{"compound": "LiCdPtSn", "space_group": "F-43m", "method": "LDA", "volume [Å³ per atom]": 16.6}
{"compound": "ZrSn₄S₁₀", "space_group": "No. 164", "system": "+1.6% biaxial strain in (0001), no Poisson relaxation", "method": "PBE+D3(BJ)", "energy relative to the unstrained cell [meV/atom]": 5.329, "mean in-plane stress, positive in tension [GPa]": 2.392}
{"compound": "potassium germanium fluoride (K₂GeF₆)", "space_group": "No. 164", "method": "LDA", "volume [Å³ per atom]": 12.8, "expt.": "volume = 14.13 Å³/atom (diffraction)"}
{"compound": "Hf2GeSiO8", "space_group": "Cmmm", "method": "HSE06@PBE", "theoretical smallest direct gap [eV]": 3.306}
{"compound": "BaSnO₂S", "space_group": "No. 123", "method": "PBEsol", "lattice constant a [Å]": 4.225, "lattice constant c [Å]": 4.967, "density [g/cm³]": 5.996, "mean distance to the nearest neighbour [Å]": 2.362}
{"compound": "anatase (titanium(IV) oxide)", "system": "+1% uniaxial deformation along [110]", "method": "PBE", "energy relative to the unstrained cell [meV/atom]": 0.527, "uniaxial stress, positive in tension [GPa]": 1.601}
{"compound": "CoNiGeSi", "space_group": "No. 6", "system": "+2% uniaxial deformation along [001]", "method": "MACE-MPA-0 (machine-learned potential)", "volume [Å³ per atom]": 12.7}
{"compound": "Pt₂Ge", "space_group": "No. 194", "method": "PBE", "volume [Å³ per atom]": 16.0}